Simulation summary

Compound; Symmetry; Case; Method; Volume [Å³/atom]; experimental value
Ba2ZrTiO6; P4/mmm; +2.4% uniaxial strain along [001]; rigid-ion Morse (force field); 14.0; -
scandium tantalate; P-4m2, no. 115; -; DFT-PBEsol; 10.4; -
scandium aluminate; Cm, no. 8; -; DFT-PBEsol; 11.1; ScAlO3 (Pnma): volume 9.30 Å³/atom (293 K, diffraction)
HfSi4TiZr2; Pm, no. 6; -; MACE-MPA-0 (machine-learned potential); 16.8; -